Simulation summary

## AlInN3Sc (Imm2, orthorhombic)
SevenNet-l3i5+D3(BJ) (machine-learned potential) results
volume: 10.8 Å³ per atom

## Cl3Y (R-3, rhombohedral), under 1 GPa pressure
rev-vdW-DF2 results
volume: 28.0 Å³ per atom
lab value: Cl3Y (C2/m) at ambient pressure: volume = 31.05 Å³/atom (diffraction)

## rutile HfO2 (P42/mnm)
LAK results
volume: 12.6 Å³ per atom
lab value: HfO2 (P21/c): volume = 11.53 Å³/atom (diffraction)

## cubic GeTe
PET-OMAD-S (machine-learned potential) results
volume: 25.7 Å³ per atom
lab value: volume = 27.27 Å³/atom (diffraction)

## tetragonal O3SrTi, biaxially strained by -1% in the (001) plane
AM05+U results
volume: 11.9 Å³ per atom
lab value: unstrained O3SrTi (I4/mcm): volume = 11.84 Å³/atom (diffraction)

## ordered In0.5Sc0.5N (P4/mmm, tetragonal)
RPBE results
volume: 12.6 Å³ per atom

## ordered NiGe0.25Si0.75 (R3, rhombohedral)
PBEsol results
volume: 11.5 Å³ per atom

## ordered Hg0.5Zn0.5S0.75Se0.25 (P3m1, trigonal)
revPBE+D3(BJ) results
volume: 23.0 Å³ per atom